{"formula": "ordered Y6PbAs3.5Sb3.5", "sg": "#2", "case": "short dopant–dopant distance", "xc": "PET-MAD-S 1.6 (machine-learned potential)", "interaction energy of the pair (negative for attraction) [eV]": 0.023}
{"formula": "HfMoGe", "sg": "Pnma", "xc": "HSE12s", "calculated band gap [eV]": 0.00}
{"formula": "AlBPSb", "sg": "#156", "xc": "r2SCAN", "shear modulus (Hill average) [GPa]": 64.15, "Young's modulus (Hill average) [GPa]": 156.3, "elastic constant C11 [GPa]": 190.6, "elastic constant C12 [GPa]": 48.05, "elastic constant C13 [GPa]": 30.70, "elastic constant C33 [GPa]": 234.0}
{"formula": "chalcopyrite CuAlS2", "case": "point defect Pt_Cu, 1 in every 8 substituted", "xc": "SCAN+rVV10", "remark": "doubtful: it includes the strain energy of another functional's geometry", "substitution energy [eV]": 2.05}
{"formula": "Ti2FeRh5B2", "sg": "P4/mbm", "case": "neutral Rh vacancy (4-fold site), 40-atom cell", "xc": "HSE06", "remark": "doubtful", "spin polarisation near the Fermi level [%]": 3.36, "net spin moment of the cell [μB]": 18.84}
{"formula": "In2Al5P5As2", "sg": "#160", "case": "neutral point defect V_As (site 2 of 2), 42-site supercell", "xc": "PBEsol", "remark": "doubtful: it relaxed to a cell whose proportions differ from the given one's by over 8%", "net spin moment of the cell [μB]": 0.752, "largest spin moment on one atom [μB]": 0.059}
{"formula": "Lu6Al2N", "sg": "#225", "xc": "r2SCAN", "density [g/cm³]": 9.314, "mean distance to the nearest neighbour [Å]": 2.510, "lattice constant a [Å]": 9.272, "mean distance from Lu to its nearest neighbour [Å]": 2.290}
{"formula": "rock-salt ScN", "sg": "Fm-3m", "case": "Re substituting for Sc, 1 in 16", "xc": "vdW-DF", "net spin moment of the cell [μB]": 2, "largest spin moment on one atom [μB]": 1.129}
{"formula": "Nb3B2", "sg": "#127", "case": "point defect Ga_Nb (12-fold site), 1 in every 18 substituted", "xc": "BEEF-vdW", "remark": "doubtful: it includes the strain energy of another functional's geometry", "substitution energy [eV]": 0.80}
{"formula": "Ti2VMo5N4", "sg": "#25", "case": "neutral point defect Ti_Mo (site 1 of 5), 24-site supercell", "xc": "HSEsol", "density of states within about 0.4 eV of the Fermi level [states/eV per atom]": 0.384}
{"formula": "SrYAuSe3", "sg": "P21/m", "xc": "LDA", "hole mass (harmonic mean over directions) [m_e]": 0.311}
{"formula": "TiCo4Al5", "sg": "#123", "xc": "rVV10", "density of states within about 0.4 eV of the Fermi level [states/eV per atom]": 0.541}
{"formula": "AgSeO3", "sg": "#11", "case": "isolated sheet, 2L", "xc": "LDA", "density of states within about 0.2 eV of the Fermi level [states/eV per atom]": 0.663}
{"formula": "Ta2NiGe (100) surface", "sg": "#11", "case": "t_film = 9.6 Å", "xc": "HSE06", "remark": "doubtful: it includes the strain energy of another functional's geometry", "surface energy [J/m2]": 2.62}
{"formula": "MgPt3", "sg": "#65", "case": "neutral point defect Mg_Pt (next to 2 Mg and 10 Pt), 32-atom cell, Pt-rich growth conditions", "xc": "r2SCAN", "formation energy [eV]": 1.01}
{"formula": "TiMo3S2Se6", "sg": "#156", "xc": "r²SCAN+rVV10", "lattice constant a [Å]": 3.310, "lattice constant c [Å]": 25.67}
{"formula": "ordered Ba0.75Sr0.25 (001) surface", "sg": "#63", "case": "t_film = 10.3 Å", "xc": "r2SCAN", "density of states within about 0.2 eV of the Fermi level [states/eV per atom]": 1.268}
{"formula": "RbCuF3", "case": "(100)-cut slab, ≈12 Å thick, F → H substitution at the outermost F sites", "xc": "PBEsol", "remark": "doubtful", "spin polarisation near the Fermi level [%]": 2.96, "largest spin moment on one atom [μB]": 0.486}
{"formula": "ZrNb2MoS8", "sg": "#156", "case": "point defect Bi_Nb (site 1 of 2), 1 in every 6 substituted", "xc": "PBEsol+DMFT", "largest lasting moment of a d shell in the paramagnet [μB]": 0.317, "largest instantaneous moment of a d shell [μB]": 1.780}
{"formula": "TiMo2Si2C5", "sg": "#160", "case": "neutral point defect V_Mo (site 2 of 2), relative to the pure elements, supercell of 40 atoms", "xc": "rev-vdW-DF2", "remark": "doubtful: it includes the strain energy of another functional's geometry", "formation energy [eV]": 3.14}
{"formula": "Zr4NbN4 (100) surface", "sg": "#87", "case": "t_film = 7.1 Å", "xc": "vdW-DF3-opt1", "density of states within about 0.2 eV of the Fermi level [states/eV per atom]": 0.438}
{"formula": "CaMgLa2 (110) surface", "sg": "#99", "case": "t_film = 13.0 Å", "xc": "BEEF-vdW", "density of states within about 0.2 eV of the Fermi level [states/eV per atom]": 1.385}
{"formula": "Y3Ir2AgIn3", "sg": "#157", "case": "point defect Pd_Ir, 1 in every 6 substituted", "xc": "r2SCAN", "lattice constant a [Å]": 7.715, "lattice constant c [Å]": 3.813, "mean distance from the doped site to its 9 nearest neighbours [Å]": 2.997, "change in volume per atom [%]": 0.395}
{"formula": "V3Ru5", "sg": "Pbam", "case": "Hf substituting for V (8-fold site), 1 in 12", "xc": "PBEsol", "density of states within about 0.4 eV of the Fermi level [states/eV per atom]": 0.631}
{"formula": "TaNi5 (100) surface", "sg": "#12", "case": "t_film = 11.4 Å", "xc": "PBEsol", "work function [eV]": 4.79}
{"formula": "cinnabar HgTe", "case": "point defect Sn_Hg, 1 in every 12 substituted", "xc": "HSE06", "lattice constant a [Å]": 4.606, "lattice constant c [Å]": 10.59, "mean distance from the doped site to its 2 nearest neighbours [Å]": 3.023, "change in volume per atom [%]": -0.518}
{"formula": "GeS2 (010) surface", "sg": "#43", "case": "t_film = 9.4 Å", "xc": "TPSS", "calculated band gap [eV]": 1.76, "lab value": "bulk GeS2 (amorphous): optical gap 3.15 eV"}
{"formula": "In2TiF6", "sg": "C2/m", "case": "O substituting for F (site 1 of 2), 1 in 18", "xc": "vdW-DF-C09", "net spin moment of the cell [μB]": 0.999, "largest spin moment on one atom [μB]": 0.339}
{"formula": "HfRuGa5", "sg": "#123", "case": "point defect Ti_Hf, 1 in every 4 substituted", "xc": "r²SCAN+SOC", "substitution energy [eV]": 0.30}
{"formula": "MnCo2Ge", "sg": "#65", "xc": "N12", "calculated band gap [eV]": 0.00, "lab value": "MnCo2Ge (L21 Heusler, Fm-3m): band gap 0 eV (metallic, no gap)"}
{"formula": "CoPt", "sg": "#141", "xc": "MS-PBEl", "density of states within about 0.2 eV of the Fermi level [states/eV per atom]": 0.779, "mean Fermi velocity [10⁵ m/s]": 3.589, "spin polarisation near the Fermi level [%]": -46.77, "largest spin moment on one atom [μB]": 1.996, "lab value": "CoPt (CuAuI type, P4/mmm): ordered moment 1.6 μB (for Co, ordered)"}
{"formula": "BaIrPtO6", "sg": "#149", "xc": "HSE06", "net magnetic moment [μB/atom]": 0.33}